Within DFT-PBEsol, K$_2$VBr$_3$F [Immm] (remark: not the ground state; without LO-TO splitting) is found to have a highest Γ-point phonon frequency of 389 cm^-1.
Ni3C [R-3c] was studied in DFT-HSE06 (remark: without LO-TO splitting), where its highest Γ-point phonon frequency equals 699 cm^-1.
ZnSe [P3m1] was studied in DFT-r2SCAN (remark: without LO-TO splitting), where its highest Γ-point phonon frequency equals 246 cm^-1. Experimentally, ZnSe (zincblende, F-43m) has a highest zone-centre phonon of 207 cm⁻¹ (Raman scattering).
Within DFT-PBEsol, PtBiS [P2$_1$3] (remark: without LO-TO splitting) is found to have a highest Γ-point phonon frequency of 263 cm^-1.
VNi5 [C2/m] (+1.5% uniaxial strain along [001], other dimensions held) was studied in MEAM (force field) (remark: without LO-TO splitting), where its highest Γ-point phonon frequency equals 430 cm^-1.
Within PET-OMat-S (machine-learned potential), NbIrCo$_4$ [F$\bar{4}$3m] (remark: without LO-TO splitting) is found to have a highest Γ-point phonon frequency of 358 cm^-1.
BaCa4Cd [P4/mmm] (+1.5% biaxial strain in the (001) plane) was studied in PET-OMAD-S (machine-learned potential) (remark: without LO-TO splitting), where its highest Γ-point phonon frequency equals 163 cm^-1.
Within DFT-PBEsol, lithium iodate (LiIO$_3$) [P6$_3$] (+1.6% biaxial strain in the (0001) plane) (remark: without LO-TO splitting) is found to have a highest Γ-point phonon frequency of 775 cm^-1. As measured, unstrained LiIO3 (P63) has a highest zone-centre phonon of 848 cm⁻¹ (single crystal, E1 polar mode, Raman).
Within DFT-PBEsol, RhPdAs [P4/nmm] (remark: without LO-TO splitting) is found to have a highest Γ-point phonon frequency of 296 cm^-1.
Y$_2$CBr$_2$ [R$\bar{3}$m] was studied in BEEF-vdW (remark: without LO-TO splitting), where its highest Γ-point phonon frequency equals 492 cm^-1.
Within DFT-PBEsol, NaSrAs [F-43m] (remark: without LO-TO splitting) is found to have a highest Γ-point phonon frequency of 161 cm^-1.
Within MACE-MPA-0 (machine-learned potential), Nb4Pt [C2/m] (remark: without LO-TO splitting) is found to have a highest Γ-point phonon frequency of 214 cm^-1.
Ti$_3$Mg$_2$ [R$\bar{3}$m] (-2.4% biaxial strain in the (0001) plane) was studied in DFT-r2SCAN (remark: without LO-TO splitting), where its highest Γ-point phonon frequency equals 320 cm^-1.
Within PET-OMAD-S (machine-learned potential), magnesium germanium nitride (MgGeN$_2$) [R$\bar{3}$m] (remark: without LO-TO splitting) is found to have a highest Γ-point phonon frequency of 674 cm^-1.
RbLiSnCl$_6$ [P312] was studied in DFT-r2SCAN (remark: without LO-TO splitting), where its highest Γ-point phonon frequency equals 320 cm^-1.
Within DFT-PBEsol, Hf$_4$RhPd [P4/mmm] (remark: without LO-TO splitting) is found to have a highest Γ-point phonon frequency of 176 cm^-1.